{"formula": "orthorhombic Rb3SbO4", "sg": "Imm2, #44", "xc": "SCAN0", "calculated lowest direct band-gap energy E_dir [eV]": 5.001}
{"formula": "orthorhombic PbCdSe2", "sg": "Pmc2_1, #26", "xc": "SCAN0", "calculated lowest direct band-gap energy E_dir [eV]": 3.192, "50th-percentile optical transition energy [eV]": 5.746}
{"formula": "orthorhombic CsRb3P2Br10", "sg": "Pmm2, #25", "xc": "DD-PBE0+SOC", "calculated lowest direct band-gap energy E_dir [eV]": 4.502}
{"formula": "lonsdaleite (carbon)", "sg": "P6_3/mmc, #194", "xc": "hybrid DFT (HSE06)", "calculated lowest direct band-gap energy E_dir [eV]": 6.359, "energy difference ΔE with respect to the C2/m phase [meV/atom]": -197.0, "measured": "C (diamond, Fd-3m): smallest direct gap 7.5 eV (approximate)"}
{"formula": "monoclinic InGaO3", "sg": "C2/c, #15", "xc": "r2SCANh", "calculated lowest direct band-gap energy E_dir [eV]": 3.092, "measured": "InGaO3 (β-Ga2O3 type, C2/m): band gap 3.3 eV (approximate)"}
{"formula": "In7GaSe5S3", "sg": "P3m1", "case": "at 1.5 GPa", "xc": "HSE06+D3", "calculated lowest direct band-gap energy E_dir [eV]": 1.207}
{"formula": "rhombohedral CaS2C2O6F6", "sg": "R-3, #148", "case": "(0001) plane strained biaxially by +1.2%", "xc": "HSE06+D3(BJ)", "calculated lowest direct band-gap energy E_dir [eV]": 8.696}
{"formula": "rhombohedral Ba4HgPb2", "sg": "R-3m, #166", "xc": "DFT (LDA)", "calculated lowest direct band-gap energy E_dir [eV]": 0.580}
{"formula": "trigonal BaAgAlF6", "sg": "P312, #149", "case": "P = 3 GPa", "xc": "DFT (r2SCAN)", "calculated lowest direct band-gap energy E_dir [eV]": 3.531}
{"formula": "orthorhombic SNF3", "sg": "Pnma, #62", "xc": "DD-PBE0", "calculated lowest direct band-gap energy E_dir [eV]": 9.633}
{"formula": "rhombohedral TlGaSeTe", "sg": "R3m, #160", "xc": "HSE12", "calculated lowest direct band-gap energy E_dir [eV]": 0.262}
{"formula": "Rb3NbO4", "sg": "I-42m", "case": "+3% biaxial strain in the (100) plane", "xc": "DFT-PBEsol", "calculated lowest direct band-gap energy E_dir [eV]": 3.307}
{"formula": "Ti3PtS8", "sg": "R-3m", "case": "at 1.5 GPa", "xc": "HSE12s", "calculated lowest direct band-gap energy E_dir [eV]": 0.760}
{"formula": "wurtzite-derived beta-copper(I) gallium oxide", "case": "uniaxial strain ∥ [001]: -0.8%", "xc": "CAM-B3LYP", "calculated lowest direct band-gap energy E_dir [eV]": 4.459, "50th-percentile optical transition energy [eV]": 11.80, "measured": "unstrained CuGaO2 (Pna21): band gap 1.47 eV (powder, diffuse reflectance absorption edge)"}
{"formula": "C9H11ClN2O", "sg": "P-1", "case": "at 1 GPa", "xc": "HISS", "calculated lowest direct band-gap energy E_dir [eV]": 3.942}
{"formula": "chalcopyrite AgGaS2", "sg": "I-42d", "case": "+3% uniaxial strain along [100], other dimensions held", "xc": "hybrid DFT (HSE06)", "calculated lowest direct band-gap energy E_dir [eV]": 2.201, "E(ε) − E(0) [meV/atom]": 4.839, "uniaxial stress σ (positive in tension) [GPa]": 2.499, "measured": "unstrained AgGaS2 (I-42d): band gap 2.6 eV"}
{"formula": "BaNa2GeSSe3", "sg": "Cm", "case": "+2% biaxial strain in the (001) plane, other dimensions held", "xc": "hybrid DFT (HSE06)", "calculated lowest direct band-gap energy E_dir [eV]": 2.816, "directionally averaged hole effective mass (harmonic mean) [m0]": 1.030, "E(ε) − E(0) [meV/atom]": 4.595, "mean biaxial stress (tension positive) [GPa]": 1.251}
{"formula": "HfMo2O8", "sg": "P-3m1", "xc": "HSE06+D3", "calculated lowest direct band-gap energy E_dir [eV]": 4.937, "directionally averaged hole effective mass (harmonic mean) [m0]": 4.160}
{"formula": "orthorhombic InTaO4 (indium orthotantalate)", "sg": "Cmcm, #63", "case": "(001) plane strained biaxially by -1.6%", "xc": "DFT (r2SCAN)", "calculated lowest direct band-gap energy E_dir [eV]": 4.018}
{"formula": "rhombohedral CdZrF6 (cadmium hexafluorozirconate)", "sg": "R-3, #148", "xc": "hybrid DFT (HSE06)", "calculated lowest direct band-gap energy E_dir [eV]": 8.663}
{"formula": "ZnWO4", "sg": "P2/c", "case": "+2% biaxial strain in the (010) plane, other dimensions held", "xc": "GAM", "calculated lowest direct band-gap energy E_dir [eV]": 3.084}
{"formula": "C2HgN2Se2", "sg": "P21/c", "case": "-3% uniaxial strain along [010]", "xc": "DFT (LDA)", "calculated lowest direct band-gap energy E_dir [eV]": 2.349}
{"formula": "CoPSe", "sg": "P21/c", "case": "+1.2% biaxial strain in the (100) plane", "xc": "HSEsol", "calculated lowest direct band-gap energy E_dir [eV]": 1.446}
{"formula": "monoclinic C2HgN2O2", "sg": "C2/m, #12", "xc": "DD-PBE0", "calculated lowest direct band-gap energy E_dir [eV]": 5.317}